How well do first-principles methods describe Li2La2Ge3 (Cmcm)?

Volume. Calculations give 21.86 Å³/atom with PBE, 21.5 Å³/atom with r2SCAN+rVV10, 22.51 Å³/atom with LAK, 21.8 Å³/atom with PET-MAD-S 1.6 (machine-learned potential), 20.98 Å³/atom with PBEsol and 21.75 Å³/atom with r2SCAN. Experiment gives 21.55 Å³/atom (200 K, diffraction).